First-principles data

When a (100)-oriented surface of CoAlGe (P4/nmm, No. 129) (11.7 Å thick film) is calculated with PET-OMat-S (machine-learned potential), the surface energy per unit area is 1.3 J/m².
When h-tungstic oxide (P6/mmm, No. 191) is calculated with hybrid DFT (HSE06), the calculated maximum gap around the Fermi energy is 1.750 eV and the calculated E$_{gap}$ (HOMO-LUMO) is 1.750 eV. In experiments on WO3 (P6/mmm), the band gap is 2.81 eV (nanostructure, UV-vis diffuse reflectance).
When a (001)-oriented surface of Sc$_2$ZrN$_3$ (Immm, No. 71) (14.3 Å thick film) is calculated with MS-B86bl, the work function is 1.9 eV.
When a neutral Sb vacancy (site 5 of 8) in In5Al3Sb8 (Pm) (32-atom cell, from the pure elements) is calculated with MS-PBEl (remark: doubtful: it includes the strain energy of another functional's geometry), the defect formation enthalpy ΔH$_f$ is 2.3 eV.
We ran hybrid DFT (HSE06) on the (100) surface of Cs2CuAuBr6 (I4/mmm) (11.3 Å film) and found that its surface energy per unit area is 0.1 J/m².
We ran DFT (PBEsol) on Pb$_2$Cd$_2$SnSe$_5$ (R$\bar{3}$m, No. 166) and found that its VRH shear modulus G is 24.46 GPa, its polycrystalline Young's modulus (Hill) is 64.69 GPa, its elastic modulus C$_{11}$ is 92.73 GPa, its elastic modulus C$_{12}$ is 44.48 GPa and its elastic modulus C$_{13}$ is 47.67 GPa.
When a slab model of the (10$\bar{1}$0) surface of Zr$_6$VGa$_2$ (~13 Å thick, indexed on the ordered crystal's axes, outermost Ga replaced by Sn) is calculated with DFT (PBEsol), the average DOS within approximately ±0.2 eV of the Fermi level is 1.187 states/eV per atom.
We ran hybrid DFT (HSE06) on a neutral Co-on-Nb antisite (Co$_\text{Nb}$) (next to 3 Co, 9 Cu, 1 Nb and 3 Ta) in TaNbCo$_2$Cu$_2$ (Cm, No. 8) (36-atom host supercell) and found that its average DOS within approximately ±0.4 eV of the Fermi level is 0.646 states/eV per atom.
When Ga$_4$NP$_2$Sb (P3m1, No. 156) is calculated with DFT (r2SCAN), the E$_{form}$ is -0.2 eV atom⁻¹.
We ran SevenNet-l3i5 (machine-learned potential) on Bi at the Sb position (Bi$_\text{Sb}$) in B$_5$P$_2$AsSb$_2$ (C2, No. 5) (substituted fraction x = 1/8) and found that its substitution energy E$_{sub}$ is 1.1 eV.
We ran DFT (PBEsol) on a (101)-oriented surface of Hf$_5$Te$_4$ (I4/m, No. 87) (14.1 Å thick film) and found that its calculated electronic band gap is 0.0 eV.
When LaCu$_2$GeSi (I4mm, No. 107) is calculated with optPBE-vdW, the average DOS within approximately ±0.4 eV of the Fermi level is 0.290 states/eV per atom.
We ran DFT (PBEsol) on Sb at the P position (Sb$_\text{P}$) (site 1 of 4) in In$_3$GaP$_2$As$_2$ (R3m, No. 160) (substituted fraction x = 1/12) (remark: doubtful: it relaxed to a cell whose proportions differ from the given one's by over 8%) and found that its substitution energy E$_{sub}$ is 0.6 eV.
We ran hybrid DFT (HSE06) on the (001) surface of BaMgAg (Pnma) (13.5 Å film) and found that its average DOS within approximately ±0.2 eV of the Fermi level is 0.610 states/eV per atom.
We ran DFT (PBEsol) on a (100)-oriented surface of SrAuGa$_2$Sn (Imm2, No. 44) (8.7 Å thick film) and found that its surface energy per unit area is 0.8 J/m².
When a neutral vacant Ga site (Va$_\text{Ga}$) (site 2 of 2) in NaAgGa$_2$S$_4$ (I$\bar{4}$, No. 82) (supercell size: 32 atoms, reference: pure elements) is calculated with optPBE-vdW (remark: doubtful: it includes the strain energy of another functional's geometry), the defect formation enthalpy ΔH$_f$ is 4.5 eV.